monoclinic Y₂PdGe (0 0 1) (space group No. 11), 14.5-Å-thick slab
functional: r2SCAN
work function: 2.44 eV

lakargiite (calcium zirconate), Mo substituting for Ca (Mo_Ca), site fraction 1/8
functional: r2SCAN
net spin moment of the cell: 4 μB
largest spin moment on one atom: 2.477 μB

orthorhombic calcium titanate (space group No. 62)
functional: DSH
computed widest gap near the Fermi level: 4.984 eV
computed gap between filled and empty levels: 4.984 eV
expt.: band gap 3.51 eV (powder, 295 K, UV-vis)

trigonal Pt₅SSe₅Te₄ (space group No. 156), O substituting for Se (O_Se) (site 4 of 5), site fraction 1/15
functional: r²SCAN+D3(BJ)
lattice constant a: 3.821 Å
lattice constant c: 26.13 Å
mean distance from the doped site to its 3 nearest neighbours: 2.289 Å
change in volume per atom: -0.389 %

rhombohedral SnGeBi₂Te₅ (space group No. 160), neutral Ge vacancy defect (Vac_Ge), 36-atom cell, chemical potentials of the pure elements
functional: MACE-MPA-0 (machine-learned potential)
remark: doubtful: it includes the strain energy of another functional's geometry
formation energy: 0.92 eV

Fe3Ga2Ge4 (space group Cmcm)
functional: optPBE-vdW
density of states within about 0.4 eV of the Fermi level: 0.549 states/eV per atom
spin polarisation near the Fermi level: -6.10 %
largest spin moment on one atom: 0.893 μB

orthorhombic Ba₄BiI₅ (1 0 0) (space group No. 71), 5.2-Å-thick slab
functional: r2SCAN
mean distance to the nearest neighbour: 3.366 Å
distance between the film's outermost nuclei: 3.139 Å
shortest distance between two atoms: 3.250 Å

ScZrSe3 (space group P-6c2)
functional: LDA
computed band gap: 0.00 eV

tetragonal Zr₂Pt₃NiSi₄ (space group No. 115), neutral Pt vacancy defect (Vac_Pt) (5-fold site), 40-atom cell, chemical potentials of the pure elements
functional: PBEsol
formation energy: 3.32 eV

quartz-type germanium dioxide, Rh substituting for Ge (Rh_Ge), dopant: Rh, 16.7%
functional: r²SCAN+rVV10
computed widest gap near the Fermi level: 1.055 eV
computed gap between filled and empty levels: 1.055 eV
expt.: undoped GeO2 (hexagonal, quartz type, P3121): band gap 6.6 eV

orthorhombic Y₅Si₃ (space group No. 69), Ga substituting for Si (Ga_Si) (10-fold site), site fraction 1/12
functional: HSE06
density of states within about 0.4 eV of the Fermi level: 0.766 states/eV per atom

Si7C5 (space group Pm), neutral Li interstitial, 24-atom cell, C-rich
functional: TM
remark: doubtful: it includes the strain energy of another functional's geometry
formation energy: 0.32 eV